optB88-vdW gives strontium zinc tungstate (Sr₂ZnWO₆) (space group P2₁/c) (under uniaxial strain of +1.5% in the [010] direction, other dimensions fixed) a calculated band gap of 3.2 eV.
r²SCAN predicts that lanthanum monogermanide (LaGe) (space group Cmcm) has a density of states within about 0.4 eV of the Fermi energy of 0.754 states/eV per atom.
GGA-PBEsol gives BaPbTi2O6 (space group Amm2) (+0.75% biaxial strain in the (001) plane) a cell volume per atom of 13 Å³ per atom.
PET-OMAD-S (machine-learned potential) gives a two-dimensional (2D) nanosheet of HfSeTe (in-plane strain: +2.4%, biaxial) (remark: without LO-TO splitting) a highest phonon wavenumber at q = 0 (without LO–TO splitting) of 198 cm^-1.
GGA-PBEsol predicts that a two-dimensional (2D) nanosheet of Bi₃SbSe₆ (uniaxially strained in-plane by -1%, normal to a shortest lattice vector) has a strain energy per atom of 0.581 meV per atom and a uniaxial stress (tension positive) of -0.625 N/m.
CHGNet 0.3.0 (machine-learned potential) predicts that RbNbF3 (space group Pm-3m) has a cell volume per atom of 18 Å³ per atom.
GGA-PBE gives Al₄CoCu₂Ir (space group Cmm2) (+0.75% [010] uniaxial strain) a cell volume per atom of 13 Å³ per atom.
HSE06@PBE predicts that a two-dimensional (2D) nanosheet of ordered W₀.₅Mo₀.₅Se₂ (using the WMoS₄ cell parameters) has an E_vac − E_CBM of 3.3 eV.
PET-OMat-S (machine-learned potential) gives GaAlN2 (space group P3m1) (+2.25% biaxial strain in the (0001) plane) a strain energy per atom of 14.33 meV per atom and a mean in-plane stress σ_∥ (positive = tensile) of 8.774 GPa.
PBE+U gives AgFe4V3O12 (space group C2/m) a maximum spin magnetic moment on a single atom of 4.250 Bohr magnetons.
GGA-PBEsol predicts that zinc gallium selenide (ZnGa₂Se₄) (space group Ama2) (-1% equibiaxial strain in (001)) has a cell volume per atom of 23 Å³ per atom.
SevenNet-l3i5 (machine-learned potential) gives ordered CoNiGe₀.₅Si₁.₅ (space group Pm) (remark: doubtful: it relaxed to a cell whose proportions differ from the given one's by over 8%; without LO-TO splitting) a highest phonon wavenumber at q = 0 (without LO–TO splitting) of 406 cm^-1.
GGA-PBEsol predicts that vacancy-ordered double perovskite rubidium hexachlorostannate (space group Fm3̄m) (under uniaxial strain of +3% in the [110] direction, other dimensions fixed) has a strain energy per atom of 1.582 meV per atom and an axial stress under uniaxial loading (tensile positive) of 0.550 GPa.
r²SCAN predicts that Ba₂O₆RuTa (space group P4/mmm) has a formation energy per atom of -2.8 eV per atom.
GGA-PBEsol predicts that Si₂WZr (space group Pmc2₁) has a density of states within about 0.2 eV of the Fermi energy of 0.683 states/eV per atom.
GGA-PBEsol gives BaGeO3 (space group Amm2) a m_e* of 0.23 mₑ.
WC gives CaO₆PbZr₂ (space group P4/mmm) (remark: doubtful: it includes the strain energy of another functional's geometry) a formation energy per atom of -3.0 eV per atom.
LDA gives simple cubic Bi (space group Pm-3m) a density of states within about 0.2 eV of the Fermi energy of 0.569 states/eV per atom and an average electron speed at the Fermi level of 16.27 10⁵ m/s.
MACE-MPA-0 (machine-learned potential) gives BrHg₂Sb (space group P3m1) a lowest optical phonon frequency at Γ (imaginary shown as negative) of 23.60 cm^-1.
GGA-PBE gives Ga₄Ni₇Zn₃ (space group R3) a maximum spin magnetic moment on a single atom of 0.000 Bohr magnetons.
GGA-PBE predicts that Cd₅HgS₆ (space group P3m1) (remark: doubtful: it includes the strain energy of another functional's geometry) has a formation energy per atom of -0.6 eV per atom.
HSE gives CuAu-I ordered InGaAs2 (space group P-4m2) a calculated band gap of 0.5 eV. In the lab, Ga0.5In0.5As (alloy, F-43m) shows a band gap of 0.72 eV (polycrystal, 300 K, direct, n = 5e16 to 2.5e18 cm-3, photoconductivity).
GGA-PBEsol predicts that Ta4C3Si (space group P63/mmc) (remark: without LO-TO splitting) has a highest phonon wavenumber at q = 0 (without LO–TO splitting) of 674 cm^-1.
GGA-PBE predicts that MnP-type ZrTe (space group Pnma) has a cell parameter a of 7.433 Å, a b lattice parameter of 3.791 Å, a unit cell dimension c of 7.022 Å, a theoretical density of 7.346 g cm⁻³ and a mean nearest-neighbour (NN) spacing of 2.889 Å. In the lab, ZrTe (Pnma) shows a = 7.391, b = 3.772, c = 6.943 Å (293 K, diffraction, on the paper's own axes).
LDA predicts that Ba₃HfO₉Zr₂ (space group Amm2) (using the Ba₃HfTi₂O₉ cell parameters) (remark: doubtful) has a harmonic mean of the directional hole effective masses of 1.136 mₑ.
LDA predicts that hcp cobalt (space group P6₃/mmc) (at p = 6 GPa) has a total magnetic moment per atom of 1.5 μB per atom. In experiments on Co (P63/mmc) at ambient pressure, the saturation moment per atom is 1.72 μB (extrapolated to 0 K).
GGA-PBE gives HfMoN₂ (space group P6̄m2) (-1% equibiaxial strain in (0001)) a cell parameter a of 2.975 Å, a unit cell dimension c of 5.612 Å, a theoretical density of 11.68 g cm⁻³, a mean nearest-neighbour (NN) spacing of 2.194 Å, a minimum distance from Hf to its nearest neighbors of 2.268 Å and a maximum first-shell Hf–neighbour separation r_max of 2.268 Å.
PET-MAD-S 1.6 (machine-learned potential) gives CaAlGaSe4 (space group I-4) (remark: without LO-TO splitting) a highest phonon wavenumber at q = 0 (without LO–TO splitting) of 363 cm^-1.
PET-OMat-S (machine-learned potential) gives ordered Hf₀.₅Ti₀.₅VO₄ (space group P2) a lowest optical phonon frequency at Γ (imaginary shown as negative) of -509.9 cm^-1.
HSE gives NaFeO2 (space group C2/m) (+1% biaxial strain in the (100) plane) a maximum spin magnetic moment on a single atom of 4.204 Bohr magnetons. Experiment gives unstrained NaFeO2 (β, Pna21) an ordered moment of 4.2 μB (for Fe, 290 K).
vdW-DF-C09 gives CuGa (space group P3m1) (remark: doubtful: it includes the strain energy of another functional's geometry) a formation energy per atom of 0.1 eV per atom.
HSE06@PBE predicts that FHZn (space group F4̄3m) has a calculated lowest direct bandgap of 3.291 eV.